Simulation summary

| formula | symmetry | system | theory | remark | result | expt. |
|---|---|---|---|---|---|---|
| TiMoTe4 | - | sheet, -2% uniaxial strain along a shortest lattice vector | rev-vdW-DF2 | doubtful | work function 5.07 eV | - |
| Ru₄Mn₂MoZr | R3̄m, #166 | - | GGA-PBEsol | - | lattice constant a 4.332 Å; lattice constant c 21.31 Å; density 10.09 g/cm³; mean distance to the nearest neighbour 2.600 Å; shortest distance from Mn to its first shell of neighbours 2.590 Å; longest distance from Mn to its first shell of neighbours 3.072 Å | - |
| C15 Fe₂Zr | - | - | PW91 | - | magnetic moment 0.95 μB per atom | saturation moment per atom 1.04 μB (cubic Laves, polycrystal, 4.2 K, saturation magnetization) |
| Hf₂CN | P4/mmm, #123 | (001) biaxial strain, ε = -1.6% | revTPSS | - | calculated band gap 0.00 eV | - |
| L1₂-ordered AgPt₃ | - | (110) biaxial strain, ε = +1.5% | GGA-PBEsol | - | density 18.52 g/cm³; mean distance to the nearest neighbour 2.748 Å; shortest distance from Ag to its first shell of neighbours 2.748 Å; longest distance from Ag to its first shell of neighbours 2.827 Å; strain normal to the (110) plane -1.357 % | - |
| GaAlP2 | P2/m | - | GGA-PBEsol | without LO-TO splitting | highest zone-center phonon 464 cm⁻¹ | - |
| L12 Co₃Nb | Pm3̄m, #221 | - | GGA-PBE | - | volume 12.0 Å³ per atom | - |
| SnHf₃O₈ | I2₁2₁2₁, #24 | - | MACE-MPA-0 (machine-learned potential) | - | formation energy -3.21 eV per atom | - |
| TiSiO4 | Cmmm | on the lattice of SnSiO4 | GW (G0W0 from PBE) | - | calculated smallest direct gap 2.629 eV | - |
| BaCaSn2O6 | P4/mmm | - | r²SCAN | - | electron effective mass 0.20 electron masses | - |
| orthorhombic perovskite TiCaO₃ | - | [001] axis strained uniaxially by -1% | GGA-PBEsol | - | energy relative to the unstrained cell 0.875 meV/atom; uniaxial stress, positive in tension -2.394 GPa | - |
| GaP | - | - | PBE+D3(BJ) | - | calculated band gap 1.59 eV | band gap 2.26 eV (300 K) |
| FeAgH₄ | Cmmm, #65 | - | rev-vdW-DF2 | - | formation energy 0.33 eV per atom | - |
| Al₂Pt | I4/mmm, #139 | - | GGA-PBEsol | - | volume 14.9 Å³ per atom | Al2Pt (Fm-3m): volume 17.20 Å³/atom (diffraction) |
| YLaO₃ | P3m1, #156 | - | LDA | - | static dielectric constant 20.3 | YLaO3 (Pnma): static permittivity 29 (film, La2O3 and Y2O3 combined 1:1) |
| DyNi10Si2 | P4/nmm | - | GGA-PBE | - | volume 11.9 Å³ per atom | volume 12.00 Å³/atom (diffraction) |